Simulation summary

AgGaSe2 (space group P-4m2, tetragonal); GGA-PBEsol; lowest zone-center optical phonon frequency (negative if imaginary): 38.35 cm-1; lattice thermal conductivity (κ_xx + κ_yy + κ_zz)/3 at 300 K: 1.758 W m-1 K-1; lattice contribution to the thermal conductivity normal to the c axis at 300 K: 1.926 W m-1 K-1; c-axis lattice thermal conductivity at 300 K: 1.421 W m-1 K-1; average lattice thermal conductivity of the isotopically pure crystal at 300 K: 1.766 W m-1 K-1; vs measured: AgGaSe2 (I-42d): thermal conductivity 1.2 W/(m K) (295 K), thermal conductivity 1.1 W/(m K) (single crystal, in the basal plane), thermal conductivity 1 W/(m K) (single crystal, along c)
Tl2SnMg2Te4 (space group C2/m, monoclinic); MS0; m_e*: 0.25 m₀
EuCu2Sn2 (space group C2/m, monoclinic); GGA-PBEsol (remark: without LO-TO splitting); ω_max(Γ): 218 cm-1
Ca2MgN2 (space group C2/m, monoclinic), (001)-plane biaxial strain: -0.5%; r²SCAN (remark: without LO-TO splitting); ω_max(Γ): 573 cm-1
Ca4Mg2Te5S (space group C2/m, monoclinic); HSE; bulk modulus: 43 GPa
Bi4O4TeS (space group Cmmm, orthorhombic); r²SCAN; m_e*: 0.18 m₀
Y4SeS5 (space group P-1); r²SCAN; formation enthalpy: -2.38 eV atom⁻¹
Ga3AlP2As2 (space group P3m1, trigonal); r²SCAN+rVV10; calculated smallest valence-to-conduction band gap at the same k-point: 1.425 eV